| Crystal | Space group | Functional | Remark | Result | observed |
|---|---|---|---|---|---|
| Se6SiSn2 | R-3 | r²SCAN+D3(BJ) | - | lowest optical phonon at the zone centre (negative if imaginary) 59.72 cm⁻¹ | - |
| WSe2 (tungsten diselenide) | P63mc | rVV10 | without LO-TO splitting | top optical phonon 290 cm-1 | WSe2 (P63/mmc): highest zone-centre phonon 310 cm⁻¹ (resonant Raman scattering) |